Calculated properties

With PBEsol, we obtain for Cu7Zn [P2/m] a formation enthalpy of -0.03 eV atom⁻¹.
Calculations on Na3SbSeS3 [R3m] (-0.75% biaxial strain in the (0001) plane) with HSE06@PBE yield a calculated minimum direct band gap of 2.819 eV.
Calculations on ZrGe5N8 [R-3m] with SevenNet-l3i5 (machine-learned potential) yield a softest optical mode frequency at q = 0 (negative if unstable) of 46.46 cm⁻¹.
Calculations on a sheet of CrAsS4 (+2.25% biaxial strain in its plane) with MACE-MPA-0 (machine-learned potential) (remark: not the ground state) yield a strain energy per atom of 7.234 meV per atom and an avg. in-plane σ_2D (tension > 0) of 1.413 N/m.
Calculations on Sn2NbZrO6 [P4/mmm] with PBEsol yield a total density of states (TDOS) at E_F of 0.416 states/eV per atom.
Calculations on MgAl2ZrO6 [P4/mmm] with PBE yield a calculated band gap of 1.99 eV.
Calculations on PbCdS2 [P3m1] with LDA yield a calculated minimum direct band gap of 1.664 eV.
Calculations on B3NP2 [Imm2] with LDA (remark: doubtful: it includes the strain energy of another functional's geometry) yield a formation enthalpy of -0.58 eV atom⁻¹.
Calculations on Al4P2AsSb [R3m] with PBE yield a calculated density of 3.215 g/cm³, a mean NN distance of 2.439 angstrom, an a-axis lattice constant of 4.054 angstrom, a c-axis length of 39.90 angstrom and a mean distance between the aluminum site and the 4 closest atoms of 2.490 angstrom.
With r2SCAN+D3(BJ), we obtain for Al3As2Sb [P3m1] (-0.5% biaxial strain in the (0001) plane) a harmonic mean of the directional hole effective masses of 0.302 m0, a strain energy per atom of 0.639 meV per atom and a direction-averaged in-plane stress σ_ip (positive for tension) of -0.805 GPa.
Calculations on Sc3InS3Se3 [R3m] with PET-OMAD-S+D3(BJ) (machine-learned potential) yield a softest optical mode frequency at q = 0 (negative if unstable) of 25.66 cm⁻¹.
Calculations on Mg2SeSO8 [Amm2] with SevenNet-0 (machine-learned potential) yield a formation enthalpy of -1.71 eV atom⁻¹.
Calculations on InGa3Sb3As [Amm2] with r2SCAN yield an average volume per atom of 28.9 Å3/atom.
With PBE+U, we obtain for Sr4La2Mn6O13 [Fmmm] an average volume per atom of 15.4 Å3/atom.
With PBEsol, we obtain for L10 AlMn a magnetic moment per atom of 1.20 μ_B/atom.
With SevenNet-l3i5 (machine-learned potential), we obtain for Zn5S4Te [I-4m2] (-1.5% biaxial strain in the (001) plane) a strain energy per atom of 2.162 meV per atom and a direction-averaged in-plane stress σ_ip (positive for tension) of -1.068 GPa.
Calculations on Ta5NbSb2 [P-4m2] (+2% biaxial strain in the (001) plane, other dimensions held) with LDA yield a DOS within ~0.2 eV of E_F of 0.423 states/eV per atom.
With LDA, we obtain for Ga3Al2InN3P3 [P31m] an average volume per atom of 15.6 Å3/atom.
Calculations on In4PAs2Sb [Cm] with PBE yield a formation enthalpy of -0.19 eV atom⁻¹.
With PET-OMat-S (machine-learned potential), we obtain for Fe3CoPt4Mn4 [Pmm2] (remark: without LO-TO splitting) a highest phonon wavenumber at q = 0 (without LO–TO splitting) of 255 cm⁻¹.
With PBE, we obtain for Cs2BrI [P4/mmm] a modulus of rigidity (Hill average) of 5.64 GPa, a Hill-averaged Young's modulus of 14.44 GPa, a C11 of 23.87 GPa, a C12 of 4.27 GPa and a C13 of 4.55 GPa.
Calculations on Hf3SSe5 [P3m1] with PET-OMAD-S+D3(BJ) (machine-learned potential) yield a softest optical mode frequency at q = 0 (negative if unstable) of 26.75 cm⁻¹.
With MACE-MPA-0 (machine-learned potential), we obtain for Co3Ag3Sn2 [R3m] a compression modulus of 81 GPa.
Calculations on Pb2TiSnO6 [I4mm] (+0.5% biaxial strain in the (001) plane) with revPBE yield a calculated band gap of 2.11 eV.
With RPBE, we obtain for GeSb2Te4 (GST124) [I-4m2] an average volume per atom of 34.2 Å3/atom.
Calculations on TiTaO4 [Cmmm] with r2SCAN yield a magnetic moment per atom of 0.13 μ_B/atom.
With PBE, we obtain for HfSeTe [P3m1] (at 2 GPa) a total density of states (TDOS) at E_F of 0.249 states/eV per atom and a mean carrier speed at the Fermi energy of 4.274 10⁵ m/s.
Calculations on trigonal tellurium (+1.6% uniaxial strain along [1-100], other dimensions held) with revPBE (remark: doubtful: the differences between the cells may be largely numerical noise or rounding; without LO-TO splitting) yield a highest phonon wavenumber at q = 0 (without LO–TO splitting) of 136 cm⁻¹. In experiments on unstrained Te (trigonal, P3121), the highest zone-centre phonon is 140 cm⁻¹ (300 K, Raman scattering).
Calculations on Mn3GaN (manganese gallium nitride) [P4/mmm] with PBE (remark: not the ground state) yield a DOS within ~0.4 eV of E_F of 0.897 states/eV per atom and a highest spin moment of any atom of 1.798 μB. In experiments on Mn3GaN (cubic, Pm-3m), the ordered moment is 2.34 μB (for Mn, 4.2 K).
Calculations on rutile germania (+1% biaxial strain in the (001) plane) with PBEsol yield a low-frequency dielectric constant of 14.8. As measured, unstrained GeO2 (P42/mnm) has a static permittivity of 14.5 (single crystal, in the basal plane, infrared reflectance).
With PBEsol, we obtain for Al3NiN [Pm-3m] an average volume per atom of 11.7 Å3/atom.
Calculations on Mg2Cu2SiGeO8 [Imm2] (+2.4% biaxial strain in the (100) plane) with PBEsol yield a DOS within ~0.4 eV of E_F of 0.323 states/eV per atom, a spin polarization around the Fermi energy of -73.23 %, a highest spin moment of any atom of 0.584 μB and a direction-averaged in-plane stress σ_ip (positive for tension) of 7.384 GPa.